## TaAl2Cu (space group P4/mmm)
DFT-PBEsol results
elastic constant C13: 98.74 GPa
elastic constant C33: 260.0 GPa
elastic constant C44: 102.2 GPa
Drude plasma energy (mean over directions): 5.048 eV
Drude plasma energy (in the basal plane): 4.909 eV
Drude plasma energy (along c): 5.317 eV

## GaZr2N (space group R-3m)
DFT-HSE06 results
bulk modulus: 153 GPa

## gamma-TeO2, uniaxial ε_[100] = -3.6%, ε⊥ = 0
DFT-r2SCAN results
energy relative to the unstrained cell: 4.111 meV/atom
uniaxial stress, positive in tension: -2.374 GPa

## alpha-VIr (space group Cmmm), -1.2% uniaxial strain along [010]
DFT-PBEsol results
remark: without LO-TO splitting
highest zone-center phonon: 330 cm⁻¹

## Ti4B2PSe (space group P-6m2)
DFT-PBEsol results
lowest optical phonon at the zone centre (negative if imaginary): 143.9 cm⁻¹
resistivity from phonons at 300 K (in the basal plane): 28.27 μΩ cm
resistivity from phonons at 300 K (along c): 43.07 μΩ cm
electron-phonon coupling constant λ: 0.422
electrons' mean free path at 300 K: 4.399 nm

## beta-cristobalite AlPO4 (space group F-43m)
PET-MAD-S 1.6 (machine-learned potential) results
volume: 17.5 Å³ per atom
experimental value: AlPO4 (P3121): volume = 12.86 Å³/atom (diffraction)

## ZnCdS2 (space group P-4m2), +0.8% uniaxial strain parallel to [001]
DFT-PBEsol results
volume: 21.9 Å³ per atom

## IrKRb2Cl6 (space group I4/m)
DFT-r2SCAN results
lowest optical phonon at the zone centre (negative if imaginary): 19.81 cm⁻¹
mean electronic relative permittivity: 2.828
long-wavelength refractive index (mean over directions): 1.681

## Ce2Ru2Zn (space group Immm)
r2SCAN-L results
density of states within about 0.2 eV of the Fermi level: 1.518 states/eV per atom

## monoclinic NiP2
PET-OMAD-S (machine-learned potential) results
bulk modulus: 122 GPa

## Pd5Pb (space group C2/m)
LAK results
density of states within about 0.2 eV of the Fermi level: 0.542 states/eV per atom

## TaIn2KSe4 (space group I-42m)
r2SCAN+D3(BJ) results
static dielectric constant: 24.7

## GeSi5 (space group C2/m)
MACE-MPA-0 (machine-learned potential) results
formation energy: 0.01 eV per atom

## Cs2GeCl2I2 (space group I4/mmm)
DFT-PBEsol results
elastic constant C13: 5.11 GPa
elastic constant C33: 28.49 GPa
elastic constant C44: 1.94 GPa
Poisson's ratio (Hill average): 0.328

## Pb6CdSTe6 (space group R3m)
GFN1-xTB (tight binding) results
volume: 29.0 Å³ per atom

## Zn2Mg2La (space group C2/m)
MACE-MPA-0 (machine-learned potential) results
remark: doubtful: it relaxed to a cell whose proportions differ from the given one's by over 8%; without LO-TO splitting
highest zone-center phonon: 238 cm⁻¹

## HgS (space group R3m)
DFT-HSE06 results
volume: 26.1 Å³ per atom
experimental value: HgS (F-43m): volume = 25.05 Å³/atom (diffraction)

## TiMgTeO6 (space group P312)
DFT-PBEsol results
remark: without LO-TO splitting
highest zone-center phonon: 659 cm⁻¹

## Pd4NbTi (space group Pmmm)
DFT-PBEsol results
density of states within about 0.2 eV of the Fermi level: 0.721 states/eV per atom
shear modulus (Hill average): 71.68 GPa
Young's modulus (Hill average): 192.6 GPa
Drude plasma energy (mean over directions): 4.975 eV
resistivity times mean free path, ρλ (mean over directions): 9.503 10⁻¹⁶ Ω m²
Poisson's ratio (Hill average): 0.343

## InCaN (space group P4/nmm)
PET-MAD-S 1.6 (machine-learned potential) results
lowest optical phonon at the zone centre (negative if imaginary): 101.0 cm⁻¹

## Ag2KCsTe2 (space group P-3m1)
SevenNet-0+D3(BJ) (machine-learned potential) results
remark: without LO-TO splitting
highest zone-center phonon: 135 cm⁻¹

## LiCu2Si (space group Fm-3m)
AM05 results
remark: without LO-TO splitting
highest zone-center phonon: 453 cm⁻¹

## CuBaAs2 (space group Cmcm), (001) biaxial strain, ε = -1%
DFT-r2SCAN results
longest distance from Cu to its first shell of neighbours: 2.566 Å
strain normal to the (001) plane: 0.749 %

## YKSe2 (space group P-3m1)
DFT-r2SCAN results
volume: 29.5 Å³ per atom

## In3GaP3As (space group Amm2)
DFT-r2SCAN results
lowest optical phonon at the zone centre (negative if imaginary): 54.65 cm⁻¹
mean lattice thermal conductivity at 300 K: 30.26 W/(m K)
mean lattice thermal conductivity at 300 K with a single isotope of each element: 30.48 W/(m K)

## YHfRuAg (space group P4mm)
PET-MAD-S 1.6 (machine-learned potential) results
lowest optical phonon at the zone centre (negative if imaginary): 84.41 cm⁻¹

## AgPtMg2 (space group P4/mmm)
DFT-r2SCAN results
density of states within about 0.2 eV of the Fermi level: 0.333 states/eV per atom
mean Fermi velocity: 8.308 10⁵ m/s
shear modulus (Hill average): 30.97 GPa
Young's modulus (Hill average): 83.43 GPa
elastic constant C11: 116.5 GPa
elastic constant C12: 77.62 GPa

## B11 AuTi
PBEsol+DMFT results
largest lasting moment of a d shell in the paramagnet: 0.088 μB
largest instantaneous moment of a d shell: 1.658 μB
mass enhancement of the quasiparticles: 1.153

## MgCu4Sn-type Ni4YMg
DFT-HSE06 results
lowest optical phonon at the zone centre (negative if imaginary): 139.8 cm⁻¹

## Ir7Mo (space group Fm-3m)
DFT-r2SCAN results
formation energy: -0.13 eV per atom

## Ga3NPSb (space group P3m1), at 8 GPa
DFT-HSE06 results
lowest optical phonon at the zone centre (negative if imaginary): 40.01 cm⁻¹

## SnAgLi2 (space group F-43m)
WC results
density of states within about 0.2 eV of the Fermi level: 0.261 states/eV per atom
mean Fermi velocity: 10.20 10⁵ m/s